DFT results

N2 Nb1 Y1 (P6_3/mmc), Ta at the Nb position, 1/8 substitution by DFT-HSE06 (remark: doubtful: the average over energy may be far from the value at the Fermi level itself, and can even change the other way) → density of states within about 0.4 eV of the Fermi energy 0.010 states/eV per atom
Hf1 O4 Si1 (I4_1/amd) by revTPSS → cell volume per atom 11 Å3/atom [observed: volume 10.73 Å³/atom (diffraction)]
Pt1 Sb1 Sr1 (P-6m2), (11-20) face, t_film = 6.8 Å by DFT (LDA) → density of states within about 0.2 eV of the Fermi energy 0.801 states/eV per atom
C2 P1 Sb1 Sc4 (P-6m2), neutral Sb on the P site, relative to the pure elements, supercell of 32 atoms by DFT-r2SCAN → E_form 1.4 eV
Ge1 Hf1 Ni1 (Pnma), (010) face, t_film = 9.6 Å by DFT-PBEsol → electron work function 4.4 eV
Mg1 Sr1 Zn2 (R-3m), (11-20) face, t_film = 9.2 Å by MACE-MPA-0 (machine-learned potential) → surface energy per unit area 0.6 J/m²
Sr3RhN3 (P63/m), Ga substituting for Rh, 1 in 4 by DFT-PBEsol → energy of substitution -0.9 eV
wurtzite ZnO, Hf at the Zn position, 1/18 substitution by DD-r²SCANH → theoretical gap between the highest occupied and lowest unoccupied levels 0.000 eV
Ti7VSi8 (Pmmm), Mn substituting for Ti (site 5 of 5), 1 in 14 by DFT-r2SCAN → a-axis lattice constant 4.118 Å, unit cell dimension b 7.222 Å, cell length c 7.564 Å, mean dopant-site bond length (CN = 12) 2.690 Å, relative change in volume per atom -0.725 %
MgScGa (Pnma), (001) surface, 12.5 Å film by PET-OMat-S (machine-learned potential) → surface energy per unit area 1.2 J/m²
Hf2 Ir1 (I4/mmm), (001) face, t_film = 20.8 Å by DFT (LDA) (remark: doubtful: it includes the strain energy of another functional's geometry) → surface energy per unit area 2.3 J/m²
ordered ScAl1.5In0.5Te4 (C2/m) by DFT-r2SCAN → formation energy from the elements -0.7 eV per atom
Ga2 Mo2 Ti1 (P4/mbm), (100) face, t_film = 10.0 Å by DFT-r2SCAN → avg. NN distance rNN 2.536 Å, film thickness measured between the outermost atomic centers 8.788 Å, shortest nearest-neighbor distance 2.474 Å
TaVO5 (P4/n) by DFT-HSE06 → theoretical bandgap 3.2 eV
In3 Rh7 (C2/m) by DFT-PBEsol → lowest q = 0 optical phonon frequency ν_opt (minus sign if imaginary) 71.13 cm-1
Al1 Pt5 (Cmmm), (010) face, t_film = 17.5 Å by DFT (LDA) (remark: doubtful: it includes the strain energy of another functional's geometry) → surface energy per unit area 2.2 J/m²